Calculated properties

We ran MACE-MPA-0 (machine-learned potential) on AlNbW (P-6m2, no. 187) and found that its cell volume per atom is 17 Å³/atom. When CuPt-ordered InP0.5As0.5 (R3m, no. 160) (+2% biaxial strain parallel to (0001)) is calculated with DFT (PBEsol), the cell volume per atom is 27 Å³/atom. We ran DFT (PBE) on CrNa6P4 (P63mc, no. 186) and found that its cell volume per atom is 23 Å³/atom. When BeBr2 (P3121, no. 152) is calculated with SevenNet-l3i5 (machine-learned potential), the cell volume per atom is 27 Å³/atom. Measurements on BeBr2 (Ibam) find a volume of 26.77 Å³/atom (diffraction). When BrCo2P (P-6m2, no. 187) (-1.5% biaxial strain parallel to (0001)) is calculated with DFT (PBE), the cell volume per atom is 14 Å³/atom. When W4Se5Te3 (P3m1) is calculated with PET-MAD-S 1.6+D3(BJ) (machine-learned potential), the cell volume per atom is 22 Å³/atom. We ran PET-OMAD-S+D3(BJ) (machine-learned potential) on ordered In0.75Ga0.25P0.25As0.75 (R3m, no. 160) (uniaxially strained by -3% along [11-20]) and found that its cell volume per atom is 25 Å³/atom. When Li2Sb2O3Te3 (R3) is calculated with MACE-MPA-0 (machine-learned potential), the cell volume per atom is 22 Å³/atom. We ran DFT (PBE) on GaAlP2 (Cm) (-0.8% biaxial strain in the (001) plane) and found that its cell volume per atom is 21 Å³/atom. We ran GFN1-xTB (tight binding) on GeSi7 (R3) (+2.4% biaxial strain in the (0001) plane) and found that its cell volume per atom is 21 Å³/atom. We ran PET-OMat-S (machine-learned potential) on AlCeCu3Ga (P2/m, no. 10) and found that its cell volume per atom is 16 Å³/atom. When Mo5Nb2 (Fmmm, no. 69) is calculated with CHGNet 0.3.0 (machine-learned potential), the cell volume per atom is 17 Å³/atom. When cubic perovskite F3KNi (Pm-3m, no. 221) (+1.5% biaxial strain parallel to (001)) is calculated with SevenNet-l3i5 (machine-learned potential), the cell volume per atom is 14 Å³/atom. We ran PET-MAD-S 1.6 (machine-learned potential) on sillimanite (Al2O5Si) (uniaxially strained by +1% along [001]) and found that its cell volume per atom is 10 Å³/atom. When unstrained Al2O5Si (Pnma) is measured, the volume is 10.37 Å³/atom (diffraction). When Ni4Pd3 (R3m, no. 160) (spin polarisation off) is calculated with DFT (PBEsol), the cell volume per atom is 12 Å³/atom. When gamma′-AlNi3 (Pm-3m, no. 221) is calculated with DFT (PBE), the cell volume per atom is 11 Å³/atom.